Simulation summary

HSE06+D3 run on Ti3AlC2 in P63/mmc finished: lattice constant a = 3.016 Å, lattice constant c = 18.243 Å [expt.: a = 3.079, c = 18.589 Å (polycrystal, Rietveld refinement)]